Q: What does GGA-PBE give for a (110) film of Au (around 13 Å in thickness)?
A: The work function is 4.96 eV.

Task: estimate the PW91 result for the (100) surface of Ti2CoNiSi2 (Pmn21) (7.3 Å film).
Answer: work function 4.19 eV

Task: estimate the GGA-PBEsol result for the Sc₂SeTe₂(112̄0) surface (P6̄m2, hexagonal) (6.5 Å slab).
Answer: work function 4.17 eV

Task: estimate the GGA-PBE result for the Al₂Ga(001) surface (I4/mmm, tetragonal) (17.6 Å slab).
Answer: work function 4.21 eV

Task: estimate the r²SCAN result for the Au₃K₂(100) surface (Immm, orthorhombic) (9.7 Å slab) (remark: doubtful).
Answer: work function 2.78 eV

Task: estimate the GGA-PBE result for a sheet of TaBiSe₄ (Cm, monoclinic) (number of layers: 1).
Answer: work function 5.50 eV

Q: What does GGA-PBE give for the alpha-Zr(101̄1) surface (19.7 Å slab)?
A: The work function is 3.82 eV.
When Zr (α, P63/mmc) is measured, the work function is 4.05 eV.

Q: What does GGA-PBEsol give for the (11-20) surface of ZnPbNP (P3m1) (7.5 Å film)?
A: The work function is 5.03 eV.

Q: What does GGA-PBE give for the NbH(001) surface (I4/mmm, tetragonal) (7.9 Å slab)?
A: The work function is 3.66 eV.

Task: estimate the LDA result for the full-Heusler Ga₂IrLi(110) surface (8.5 Å slab).
Answer: work function 4.12 eV

Task: estimate the GGA-PBE result for the (010) surface of orthorhombic InS (Pnnm) (5.3 Å film).
Answer: work function 4.51 eV

Q: What does r²SCAN give for the (11-20) surface of PdNiIn3 (P3m1) (6.7 Å film)?
A: The work function is 4.40 eV.

Task: estimate the GGA-PBEsol result for the FeB-type HfSi(010) surface (Pnma, orthorhombic) (3.8 Å slab) (remark: doubtful).
Answer: work function 4.13 eV

Q: What does GGA-PBE give for the Ni₂CoSi₆(112̄0) surface (P3̄m1, trigonal) (3.8 Å slab)?
A: The work function is 4.60 eV.

Task: estimate the LDA result for the (100) surface of HfTiN (Pmn21) (4.7 Å film).
Answer: work function 3.20 eV

Task: estimate the GGA-PBEsol result for a (0001) film of Sn₃Rb (around 8 angstroms thick, outermost rubidium swapped out for barium).
Answer: work function 3.32 eV

Q: What does WC give for the (100) surface of gamma-P3N5 (Imm2) (6.5 Å film)?
A: The work function is 6.29 eV.

Q: What does PBE+D3(BJ) give for a sheet of TaS₂ (R3̄m, rhombohedral) (number of layers: 1)?
A: The work function is 5.05 eV.
Experiment gives TaS2 (P63/mmc) a work function of 5.6 eV.

Task: estimate the GGA-PBEsol result for the (010) surface of VW2CN2 (Amm2) (5.7 Å film).
Answer: work function 4.51 eV

Q: What does LDA give for the (100) surface of CaBe2Ge2 (P4/nmm) (10.1 Å film)?
A: The work function is 4.33 eV.

Task: estimate the AM05 result for the (001) surface of CoNiSi2 (P21) (13.3 Å film).
Answer: work function 4.63 eV

Task: estimate the GGA-PBEsol result for the PtSnTe₄(110) surface (Imma, orthorhombic) (8.5 Å slab).
Answer: work function 4.80 eV

Q: What does GGA-PBEsol give for a (11-20) film of TaN (about 9 Å thick, with W for the outermost Ta)?
A: The work function is 4.84 eV.

Q: What does GGA-PBEsol give for the WTaC(112̄0) surface (P3m1, trigonal) (6.1 Å slab)?
A: The work function is 4.07 eV.